With r2SCAN+rVV10, we obtain for rhombohedral BaHf(BO3)2 (space group R-3) (remark: without LO-TO splitting) a top optical phonon of 1269 cm-1.
Calculations on orthorhombic LiAl(CN2)2 (space group Pnnm) with r2SCAN+D4 (remark: without LO-TO splitting) yield a top optical phonon of 2327 cm-1.
With r2SCAN+D4, we obtain for LuOI (space group P4/nmm) (remark: without LO-TO splitting) a top optical phonon of 546 cm-1.
Calculations on tetragonal AgGaGeSe4 (space group I-4) with r2SCAN+rVV10 (remark: without LO-TO splitting) yield a top optical phonon of 279 cm-1.
Calculations on monoclinic InB5O8(OH)2 (space group C2) with r²SCAN (remark: without LO-TO splitting) yield a top optical phonon of 2075 cm-1.
Calculations on tetragonal Ga4GeS4 (space group I-4) with r2SCAN+rVV10 (remark: without LO-TO splitting) yield a top optical phonon of 347 cm-1.
Calculations on monoclinic KB5C (space group Pm) with r²SCAN (remark: without LO-TO splitting) yield a top optical phonon of 1255 cm-1.
With r²SCAN, we obtain for cubic NaTl2GaF6 (space group Fm-3m) (remark: without LO-TO splitting) a top optical phonon of 524 cm-1.
Calculations on monoclinic RbAuP (space group C2/m) with r2SCAN+rVV10 (remark: without LO-TO splitting) yield a top optical phonon of 385 cm-1.
Calculations on orthorhombic MgMoO4 (space group Cmcm) with LDA (remark: without LO-TO splitting) yield a top optical phonon of 971 cm-1.
With r²SCAN, we obtain for orthorhombic PbHgSeCl2 (space group Cmcm) (remark: without LO-TO splitting) a top optical phonon of 250 cm-1.
With r²SCAN, we obtain for AcBiNb2O8 (space group C2) (remark: without LO-TO splitting) a top optical phonon of 766 cm-1.
With r²SCAN, we obtain for tetragonal NaN3 (space group P4/mbm) (remark: without LO-TO splitting) a top optical phonon of 2171 cm-1.
With r2SCAN+rVV10, we obtain for monoclinic Te3O5F2 (space group P21) (remark: without LO-TO splitting) a top optical phonon of 795 cm-1.
Calculations on hexagonal KAs4O6Br (space group P6/mmm) with r2SCAN+rVV10 (remark: without LO-TO splitting) yield a top optical phonon of 810 cm-1.
With r2SCAN+rVV10, we obtain for monoclinic RbB2F7 (space group C2) (remark: without LO-TO splitting) a top optical phonon of 1234 cm-1.
Calculations on orthorhombic Na2NiP2 (space group Cmcm) with r2SCAN+rVV10 (remark: without LO-TO splitting) yield a top optical phonon of 497 cm-1.
Calculations on MoO2Br2 (space group Cc) with r2SCAN+D4 (remark: without LO-TO splitting) yield a top optical phonon of 944 cm-1.
Calculations on rhombohedral Cs3ScGe3Cl12 (space group R3m) with r2SCAN+rVV10 (remark: without LO-TO splitting) yield a top optical phonon of 322 cm-1.
With r2SCAN+rVV10, we obtain for orthorhombic BaSrCdSb2 (space group Cmc21) (remark: without LO-TO splitting) a top optical phonon of 156 cm-1.
Calculations on trigonal SrRe2O8 (space group P-3) with r²SCAN (remark: without LO-TO splitting) yield a top optical phonon of 1035 cm-1.
With r²SCAN, we obtain for orthorhombic Pb2Sc2O5 (space group Pbam) (remark: without LO-TO splitting) a top optical phonon of 698 cm-1.
With LDA, we obtain for rhombohedral ordered PbTe0.5Se0.5 (space group R-3m) (remark: without LO-TO splitting) a top optical phonon of 126 cm-1.
With r²SCAN, we obtain for orthorhombic PbBi2O3(TeO3) (space group Cmc21) (remark: without LO-TO splitting) a top optical phonon of 700 cm-1.
With r²SCAN, we obtain for K2MgF4 (space group I4/mmm) (remark: without LO-TO splitting) a top optical phonon of 495 cm-1.
Calculations on tetragonal TlBaLaF6 (space group I4mm) with PBEsol (remark: without LO-TO splitting) yield a top optical phonon of 365 cm-1.
With r2SCAN+rVV10, we obtain for monoclinic Tl2CuNbTe4 (space group C2) (remark: without LO-TO splitting) a top optical phonon of 265 cm-1.
Measurements on Al2O3 (corundum, R-3c) find a highest zone-centre phonon of 751 cm⁻¹ (ceramic, Raman backscattering). Calculations on orthorhombic Al2O3 (space group Pna21) with PBEsol (remark: without LO-TO splitting) yield a top optical phonon of 891 cm-1.
Calculations on rhombohedral TlSbSe2 (space group R3m) with r²SCAN (remark: without LO-TO splitting) yield a top optical phonon of 169 cm-1.
Calculations on tetragonal SrBi2Al2O7 (space group I4/mmm) with r²SCAN (remark: without LO-TO splitting) yield a top optical phonon of 708 cm-1.
Calculations on monoclinic Sr2BN2(N3) (space group C2/m) with HSE06 (remark: without LO-TO splitting) yield a top optical phonon of 2175 cm-1.
Calculations on orthorhombic RbIO2F2 (space group Pca21) with r2SCAN+rVV10 (remark: without LO-TO splitting) yield a top optical phonon of 849 cm-1.